First-principles data

formula; symmetry; case; lab value; method; remark; result
RbInTe₂; I4/mcm; -; -; DD-RSH-CAM with spin-orbit coupling; -; computed smallest vertical gap relative to the band gap Eg, both from DD-RSH-CAM 0.54 eV
Tb2MgPd2; P4/mbm; -; volume 22.13 Å³/atom (diffraction); DFT (r2SCAN); -; cell volume per atom 22.2 Å³ per atom
chalcopyrite-type CuPN₂; -; -; -; B3LYP; -; computed bandgap 3.93 eV
AlGeO₃; P-31m; -; -; an optimally tuned hybrid (PBE-based, with a spin-orbit correction); -; offset of the lowest direct gap above the band gap, calculated with the optimally tuned hybrid 0.00 eV
Y₁₂Cu₅Sb; Immm; -; -; DFT (r2SCAN); -; K0 56 GPa
alpha-PbO2; Pbcn; interstitial B; -; DFT (r2SCAN); -; "single-atom boron binding energy in the host 5.21 eV; change in cell volume induced by one extra boron atom 28.1 Å3; change in total cell magnetisation on addition of one boron atom 0.00 Bohr magnetons"
SrCoGe₂O₆; C2/c; (010)-oriented surface; -; DFT (r2SCAN); -; "energy of adsorption of H₂O at a metal or metalloid ion site -1.08 eV; energy of adsorption of CO at a metal or metalloid ion site -0.57 eV; E_ads(CO) − E_ads(H₂O) on a metal or metalloid ion 0.52 eV"
La4In2N; I4/mmm; -; -; r2SCAN+rVV10; -; "shear modulus G 19 GPa; elastic modulus (E) 52 GPa"
Al2TeS5; P1; -; -; r2SCAN+rVV10; -; K0 22 GPa
Sc₁₁Ga₂₀OsO₄₈; P1; -; -; DFT (r2SCAN); -; cell volume per atom 10.7 Å³ per atom
Zr₃GeO₈; I-42m; spin-paired calculation; -; DFT (r2SCAN); -; K0 218 GPa
CuCrP₂Se₆; C2; (001)-oriented surface; -; DFT (r2SCAN); -; surface energy γ 0.03 J m⁻²
Sn₇WO₁₆; R-3; -; -; DFT (r2SCAN); -; "shear modulus G 94 GPa; elastic modulus (E) 245 GPa"
MnAs₂O₆; P-31m; -; -; r2SCAN+U; -; lowest E_f (antisite pair) 2.36 eV
FeIr2; Immm; interstitial Cl; -; DFT (r2SCAN); -; "single-atom chlorine binding energy in the host -5.42 eV; change in cell volume induced by one extra chlorine atom 21.2 Å3; change in total cell magnetisation on addition of one chlorine atom 2.13 Bohr magnetons"
Ti₃GeO₈; C222; (101)-oriented surface; -; DFT (r2SCAN); -; surface energy γ 0.79 J m⁻²
Sc3C2; R-3m; -; -; r2SCAN+rVV10; -; "crystal density 3.17 g/cm³; signed distance to the hull of all other phases (positive above) 52 meV per atom; energy of cohesion 6.21 eV per atom; density of states at the Fermi level 0.26 per eV per atom"
Zn2InSb5; Cm; (110) surface; -; RPBE; perhaps lowered by a distortion; surface energy γ 0.18 J m⁻²
WFeB; Pnma; (013)-oriented surface; -; DFT (r2SCAN); -; surface energy γ 3.40 J m⁻²
Sc₅Zr₅Ga₆; Amm2; (010)-oriented surface; -; DFT (r2SCAN); -; surface energy γ 1.58 J m⁻²
Ca7TiSn4Se16; C2/m; -; -; DFT (r2SCAN); -; E_form -1.41 eV per atom
Zr₆Ta₆F; Fd-3m; spin-paired calculation; -; DFT (r2SCAN); -; cell volume per atom 19.6 Å³ per atom
MgB₇; Imma; -; -; hybrid DFT (HSE06); -; E_form -0.15 eV per atom
La3InO6; Cmc21; -; -; r2SCANh; -; computed bandgap 4.13 eV
CuGaGeS4; I-4; neutral S vacancy, S-rich; -; DFT (r2SCAN); -; formation energy 2.19 eV
Mn₂Fe₃Ga₃; Cmmm; -; -; DFT (r2SCAN); -; "maximum atomic magnetic moment μ_max 3.08 Bohr magnetons; net magnetization 1.47 T; magnitude of the spin polarisation of the Fermi-level density of states 26 %; E(lowest non-FM order) − E(FM) 59 meV per magnetic atom"
Ca2W3O8; Cm; -; -; r2SCAN+U; -; "shear modulus G 61 GPa; elastic modulus (E) 161 GPa"
Sc₆AsS₄; Cmcm; neutral vacancy on the S sublattice; -; DFT (r2SCAN); -; net magnetic moment of the vacancy supercell relative to the pristine supercell 0.00 Bohr magnetons
RbScO₂; P6₃/mmc; -; -; DFT (r2SCAN); -; "hole polaron level depth (ε_pol − E_VBM) 1.51 eV; EST(h⁺) 0.49 eV; STH level depth on oxygen 1.51 eV"
Li₂SiTe₃; Cc; -; -; hybrid DFT (HSE06); -; "computed smallest direct band-gap energy Eg,dir 2.50 eV; computed SOC-corrected band gap 2.07 eV; crystal density 3.97 g/cm³; signed distance to the hull of all other phases (positive above) 11 meV per atom"
Cs2LiScCl6; Fm-3m; -; -; r2SCAN+rVV10; -; net spin moment 0.00 μB per atom
Ba₇PbW₈O₃₂; I-4; -; -; B3LYP; -; E_form -2.81 eV per atom